PBE predicts that a neutral Te interstitial in Hg2ZnSeTe2 (Imm2) (30-atom cell) has a calculated width of the largest electronic gap close to EF of 0.230 eV and a calculated energy gap between occupied and unoccupied states of 0.230 eV.
PBEsol predicts that W2Ti(100) surface (Fmmm) (4.7 Å thick film) has an avg. NN distance rNN of 2.549 Å, a geometric slab thickness excluding atomic radii of 3.087 Å and a shortest interatomic distance of 2.507 Å.
PBEsol gives Au4V (I4/m) a density of states within about 0.2 eV of the Fermi energy of 0.898 states/eV per atom, a spin polarisation near the Fermi level of 71.32 % and a maximum local spin moment of 1.655 Bohr magnetons. In experiments on Au4V (I4/m), the ordered moment is 1 μB (for V, pulsed-field magnetization).
PBE gives C incorporated on the N sublattice (next to 1 Ga and 3 In) in Al2Ga3InN6 (P3m1) (C doping level: 4.17%) a unit cell dimension a of 3.239 Å, a cell length c of 15.96 Å, a ⟨d⟩ from the doped site to its 4 NNs of 2.071 Å and a change in average atomic volume of 0.250 %.
r2SCAN+D3(BJ) gives an ultrathin sheet of AlGaO3 (R3m) (2-layer slab) (remark: doubtful) an electron work function of 8.84 eV.
PBE gives an ultrathin sheet of ScSnSbTe4 a calculated energy gap of 0.87 eV.
LDA gives CdTh2 (I4/mcm) a density of states within about 0.4 eV of the Fermi energy of 1.208 states/eV per atom.
HSEsol gives beta-cuprous chloride a calculated energy gap of 2.25 eV. When CuCl (F-43m) is measured, the band gap is 3.42 eV (single crystal, direct).
PBEsol gives GeSi4C (Imm2) an E_f of 0.30 eV atom⁻¹.
PBE predicts that rocksalt yttrium mononitride(110) surface (Fm-3m) (6.9 Å thick film) has an ionization potential of 2.85 eV.
PBE gives ordered NbAs0.5P0.5(010) surface (Imm2) (8.5 Å thick film) (remark: doubtful: it includes the strain energy of another functional's geometry) a specific surface energy of 2.46 J/m^2.
PBE gives CsK3Ag2SbBi (Pm) (remark: doubtful) a hole eff. mass (directional harmonic avg.) of 2.094 m_0.